r2SCAN with the RPA's correction predicts that CoSn-type PtTl has a mean energy of a set of vacancies with the RPA's correction of 0.95 eV. HSE06 predicts that orthorhombic praseodymium gallate (remark: 4f levels left out) has a calculated least direct gap of 5.55 eV and a calculated band gap with spin-orbit coupling of 5.49 eV. r²SCAN predicts that a neutral O vacancy in normal spinel Mg2TiO4 (Fd-3m) (O-rich) has a defect formation energy of 6.9 eV. RPBE gives the (1 0 2) surface plane of BaMg4Ge3 (No. 123) an adsorption energy of Cl by RPBE of -1.844 eV. r2SCAN+rVV10 gives the (1 0 0) surface plane of LiCuGa2S4 (No. 82) a surface energy of 0.9 J/m2. PBE0 gives scheelite-type CaZnF4 a calculated least direct gap of 8.39 eV, a density of 3.87 g/cm³ and an energy above competing phases of 7 meV/atom. r2SCAN+rVV10 predicts that CsCl-type thorium monotelluride has a volume of 28 Å³/atom. In the lab, it shows a volume of 28.27 Å³/atom (diffraction). r²SCAN predicts that Ca8Mg8(NO4)(AsO4)7F8 (No. 5) has a bulk modulus of 93 GPa. r²SCAN gives SrZn4O5 (No. 186) a density-of-states mass of the electrons of 0.26 mₑ, a density-of-states mass of the holes of 4.03 mₑ, an electrons' least distance to the next band, among the states near their edge of 0.08 eV, an electron mass in the lightest direction of 0.23 mₑ, an electron mass in the heaviest direction of 0.36 mₑ and a distance from the electrons' edge to the other spin's of 0.00 eV. r2SCAN+D4 predicts that AsSe2 (No. 12) has a barrier to sliding of 1.26 meV/Å² and a barrier to sliding, at the harder gap if there are two of 1.26 meV/Å². HSE06 predicts that Hg3BeTe4 (No. 121) has a calculated least direct gap of 0.79 eV and a calculated band gap with spin-orbit coupling of 0.49 eV. r²SCAN predicts that ScNiSn (No. 189) has a net moment of 0.0 μB/atom. r²SCAN predicts that Ca2AuZn (No. 38) has a net moment of 0.0 μB/atom. r²SCAN predicts that the (101) surface of La2MoO6 (I-42m) has a surface energy of 0.7 J/m2. r2SCAN+rVV10 predicts that the (1 0 -1) surface plane of NiOsSb6 (No. 12) (nonmagnetic calculation) has a work function of 4.5 eV. r²SCAN gives the (1 1 0) surface plane of B2 GdCd an adsorption energy of whole H2O in r2SCAN of -0.81 eV. r²SCAN gives the (1 1 1) surface plane of Ti6InBi (No. 200) a surface energy of 1.7 J/m2. r²SCAN predicts that Mn5Ga3 (Cmmm) has a largest atomic moment of 3.54 μB, a magnetisation of 0.00 T, a size of the spin polarisation at Fermi level of 0.00 % and a lead of parallel spins over the best other order of -62 meV per magnetic atom. r2SCAN+rVV10 gives SrInSnH (P3m1) a net moment of 0.0 μB/atom. r2SCAN+rVV10 gives trizinc diantimonide (No. 12) a volume of 25 Å³/atom. HSE06 predicts that molybdenum(III) oxide (No. 127) has a calculated band gap of 0.0 eV. G₀W₀@r2SCAN (with r2SCAN's spin-orbit coupling added) predicts that Zn3TeS2 (No. 36) has a calculated least direct gap by G0W0 with spin-orbit coupling of 3.09 eV and a calculated excess of the least direct gap over the band gap by G0W0 with spin-orbit coupling of 0.00 eV. optB86b-vdW gives rock salt lead selenide a density of 8.15 g/cm³ and an energy above competing phases of -307 meV/atom. Experiment gives it a density of 8.1 g/cm³ (clausthalite, cubic, single crystal). r²SCAN predicts that the (100) surface of In2MoO6 (P42/mnm) has a surface energy of 0.9 J/m2. r²SCAN predicts that the (10-10) surface of Ti4In2CN (P-3m1) has a surface energy of 1.7 J/m2. r²SCAN gives CrB-type ScSi (Cmcm) an energy of formation of -0.9 eV/atom. r2SCAN+rVV10 gives the (001) surface of Y3PtO (Cmcm) a work function of 2.9 eV. r²SCAN predicts that the (0 1 0) surface plane of Sc5Si6 (No. 65) has an adsorption energy of O by r2SCAN of -1.853 eV. r²SCAN predicts that Zr2TcAu (No. 225) has a bulk modulus of 165 GPa. r²SCAN predicts that the (1 1 -1) surface plane of La12Ga20O47S (No. 1) has a surface energy of 1.1 J/m2. HSE06 gives Mg3Se2S (No. 36) an energy of formation of -1.5 eV/atom. r²SCAN predicts that interstitial F in Pd4Au3 (Immm) has a binding energy of one added F atom of -0.60 eV, a volume that one added F atom takes up of 16.6 Å³ and a change of the cell's net moment with one F atom added of 0.00 μB.